Simulation summary

| crystal | symmetry | case | functional | remark | result | experiment |
|---|---|---|---|---|---|---|
| Ba₂CaMgZn₂Se₆ | C2/m, no. 12 | - | r2SCAN | - | cell length a 14.10 angstrom; b 4.191 angstrom; c-axis lattice parameter 10.78 angstrom; mass density 4.920 g/cm³; mean distance to the closest neighbouring atom 2.663 angstrom; conventional unit-cell parameter β 91.56 degrees | - |
| BaSr3Zn2 | P4mm | - | r2SCAN | - | cell length a 3.997 angstrom; c-axis lattice parameter 14.60 angstrom; mass density 3.780 g/cm³; mean distance to the closest neighbouring atom 3.385 angstrom | - |
| Ba₄AgZn | P4/mmm, no. 123 | - | r2SCAN | - | cell length a 4.148 angstrom; c-axis lattice parameter 15.34 angstrom; mass density 4.544 g/cm³; mean distance to the closest neighbouring atom 3.508 angstrom | - |
| RbNaCdTe2 | I-4m2 | - | HSE06 | - | cell length a 4.771 angstrom; c-axis lattice parameter 15.59 angstrom; mass density 4.455 g/cm³; mean distance to the closest neighbouring atom 3.167 angstrom | - |
| TaNb₂W₃C₃ | P3m1, no. 156 | - | r2SCAN | - | cell length a 3.093 angstrom; c-axis lattice parameter 14.32 angstrom; mass density 13.35 g/cm³; mean distance to the closest neighbouring atom 2.145 angstrom | - |
| Gd₂MnFe₂ | Immm, no. 71 | - | PBEsol | - | cell length a 3.736 angstrom; b 5.083 angstrom; c-axis lattice parameter 8.943 angstrom; mass density 9.407 g/cm³; mean distance to the closest neighbouring atom 2.503 angstrom; shortest Gd–neighbor distance in the first coordination shell 2.861 angstrom | - |
| RbKS | Pnma | - | HSE06 | - | cell length a 8.300 angstrom; b 4.999 angstrom; c-axis lattice parameter 9.505 angstrom; mass density 2.638 g/cm³; mean distance to the closest neighbouring atom 3.222 angstrom; average nearest-neighbor distance around S (CN = 9) 3.375 angstrom | - |
| ordered ZrGe₀.₅Si₀.₅O₄ | I4̄, no. 82 | - | r2SCAN | - | cell length a 4.807 angstrom; c-axis lattice parameter 10.57 angstrom; mass density 5.592 g/cm³; mean distance to the closest neighbouring atom 1.782 angstrom | - |
| IrGaS | Pmn2₁, no. 31 | - | r2SCAN | - | cell length a 2.926 angstrom; b 5.439 angstrom; c-axis lattice parameter 6.153 angstrom; mass density 9.969 g/cm³; mean distance to the closest neighbouring atom 2.356 angstrom | - |
| A15 V₃Ge | Pm3̄n, no. 223 | - | r2SCAN | - | cell length a 4.736 angstrom; mass density 7.051 g/cm³; mean distance to the closest neighbouring atom 2.438 angstrom | a = 4.77 Å (powder) |
| ordered Hg₀.₂₅Zn₀.₇₅S₀.₅Se₀.₅ | Pm, no. 6 | +1% [100] uniaxial strain | HSE06 | - | cell length a 6.642 angstrom; b 3.994 angstrom; c-axis lattice parameter 6.957 angstrom; mass density 5.567 g/cm³; mean distance to the closest neighbouring atom 2.408 angstrom; shortest Zn–neighbor distance in the first coordination shell 2.344 angstrom | - |
| ordered Zr₀.₅Ti₀.₅SeTe | P3m1, no. 156 | - | r2SCAN+rVV10 | - | cell length a 3.776 angstrom; c-axis lattice parameter 12.90 angstrom; mass density 5.757 g/cm³; mean distance to the closest neighbouring atom 2.692 angstrom | - |
| GaAl3N4 | Amm2 | -1% uniaxial strain along [100] | r2SCAN | - | cell length a 3.082 angstrom; b 6.220 angstrom; c-axis lattice parameter 8.849 angstrom; mass density 4.046 g/cm³; mean distance to the closest neighbouring atom 1.891 angstrom; shortest Ga–neighbor distance in the first coordination shell 1.932 angstrom | - |
| GaBNP | P3m1, no. 156 | (0001) plane strained biaxially by -3.6% | PBEsol | - | cell length a 3.064 angstrom; c-axis lattice parameter 5.397 angstrom; mass density 4.750 g/cm³; mean distance to the closest neighbouring atom 1.744 angstrom; shortest N–neighbor distance in the first coordination shell 1.567 angstrom; longest center-to-vertex distance in the N coordination polyhedron 1.567 angstrom | - |
| HgZn3SeTe3 | R3m | at 3 GPa | r2SCAN | - | cell length a 4.238 angstrom; c-axis lattice parameter 41.94 angstrom; mass density 6.557 g/cm³; mean distance to the closest neighbouring atom 2.560 angstrom; shortest Zn–neighbor distance in the first coordination shell 2.418 angstrom; longest center-to-vertex distance in the Zn coordination polyhedron 2.601 angstrom | - |
| Mo₄IrPt₃ | Amm2, no. 38 | - | r2SCAN | - | cell length a 2.735 angstrom; b 8.931 angstrom; c-axis lattice parameter 9.833 angstrom; mass density 16.06 g/cm³; mean distance to the closest neighbouring atom 2.724 angstrom | - |
| Ag₂CuSbTe₄ | I4̄2m, no. 121 | - | r2SCAN | - | cell length a 6.230 angstrom; c-axis lattice parameter 12.91 angstrom; mass density 6.041 g/cm³; mean distance to the closest neighbouring atom 2.656 angstrom; shortest Cu–neighbor distance in the first coordination shell 2.577 angstrom; longest center-to-vertex distance in the Cu coordination polyhedron 2.577 angstrom | - |
| CaIrCoSi2 | I-4m2 | - | r2SCAN | - | cell length a 3.978 angstrom; c-axis lattice parameter 9.987 angstrom; mass density 7.300 g/cm³; mean distance to the closest neighbouring atom 2.483 angstrom | - |
| La4Se3O4 | Amm2 | -1.6% biaxial strain in the (010) plane | r2SCAN | - | cell length a 8.415 angstrom; b 4.153 angstrom; c-axis lattice parameter 13.04 angstrom; mass density 6.241 g/cm³; mean distance to the closest neighbouring atom 2.458 angstrom; shortest O–neighbor distance in the first coordination shell 2.363 angstrom | La4Se3O4 (Amm2): a = 8.579 Å (single crystal, single-crystal X-ray diffraction, on the paper's own axes); unstrained La4Se3O4 (Amm2): density = 6.18 g/cm³ (X-ray density) |
| Zn4O3S | I-42m | at 4 GPa | r2SCAN | - | cell length a 4.741 angstrom; c-axis lattice parameter 9.265 angstrom; mass density 5.447 g/cm³; mean distance to the closest neighbouring atom 2.003 angstrom; shortest S–neighbor distance in the first coordination shell 2.250 angstrom; longest center-to-vertex distance in the S coordination polyhedron 2.250 angstrom | - |
| CaScCu₂Ga₂ | P3̄m1, no. 164 | - | r2SCAN | - | cell length a 4.300 angstrom; c-axis lattice parameter 6.930 angstrom; mass density 5.261 g/cm³; mean distance to the closest neighbouring atom 2.664 angstrom | - |
| Na2BeGeSeS3 | P1 | - | r2SCAN | doubtful: two programs disagree under PBEsol | cell length a 6.145 angstrom | - |
| MgZn2O3 | I4/mmm | at 6 GPa | r2SCAN | - | cell length a 2.977 angstrom; c-axis lattice parameter 12.62 angstrom; mass density 6.027 g/cm³; mean distance to the closest neighbouring atom 2.094 angstrom; shortest O–neighbor distance in the first coordination shell 2.082 angstrom; longest center-to-vertex distance in the O coordination polyhedron 2.120 angstrom | - |
| Hf₂Pd₃Ag | P4mm, no. 99 | +0.5% [001] uniaxial strain | r2SCAN | - | cell length a 3.440 angstrom; c-axis lattice parameter 8.739 angstrom; mass density 12.59 g/cm³; mean distance to the closest neighbouring atom 2.791 angstrom; shortest Hf–neighbor distance in the first coordination shell 2.743 angstrom; longest center-to-vertex distance in the Hf coordination polyhedron 3.068 angstrom | - |